Simulation summary

compound & method & result & experiment \\
\hline
trirutile-type Al$_2$TeO$_6$ & hybrid DFT (HSE06) & theoretical VBM–CBM gap 4.4 eV & - \\
hexagonal vanadium disilicide & a learned potential, Reuss's bound at 300 K, on a structure that the potential relaxed and DFT didn't & Reuss bulk modulus at 300 K from a machine-learning interatomic potential 170.2 GPa & bulk modulus 167.2 GPa (single crystal, Hill average of measured single-crystal elastic constants) \\